Calculated properties

| Formula | Space group | Theory | Remark | Average volume per atom [Å³/atom] | observed |
|---|---|---|---|---|---|
| ReFePt | #156 | PET-OMat-S (machine-learned potential) | not the ground state | 14.1 | - |
| Cd2Zn2S3Te | #160 | r2SCAN | - | 24.5 | - |
| HfTi2Os3Al6 | #44 | HISS | - | 14.6 | - |
| Cs2Ag2Si3C | Pmm2 | r²SCAN+D3(BJ) | - | 42.8 | - |
| HgZnCdSe3 | #9 | PBEsol | - | 26.2 | - |
| rock-salt ZrN | Fm-3m | LDA | - | 11.5 | volume 11.99 Å³/atom (diffraction) |
| MgHgZn2Se4 | I-42m | r2SCAN | - | 25.2 | - |
| fluorite CaF2 | - | r²SCAN+D3(BJ)-ATM | - | 13.3 | volume 13.59 Å³/atom (diffraction) |